First-principles data

[DFT (PBEsol)] Li2NbBiO6 (R-3), Sn substituting for Bi, 14.3% Sn: lattice constant a = 5.208 Å, lattice constant c = 14.28 Å, mean distance from the doped site to its 6 nearest neighbours = 2.069 Å, change in volume per atom = -0.360 %
[r2SCAN meta-GGA] Pd5CdAs (P4/mmm): lattice constant a = 4.009 Å, lattice constant c = 7.062 Å; vs experimental value: a = 3.976, c = 6.987 Å (powder XRD)